[r2SCAN] hcp Co, -2% [1-100] uniaxial strain: electronic density of states near the Fermi level (within about 0.2 eV) = 0.782 states/eV per atom, degree of spin polarisation around EF = -67.97 %, largest single-site spin moment (m_max) = 1.839 μ_B, elastic strain energy = 2.349 meV/atom, stress along the uniaxial loading direction (positive for tension) = -3.162 GPa; vs experiment: unstrained Co (P63/mmc): ordered moment = 1.71 μB (powder, for Co)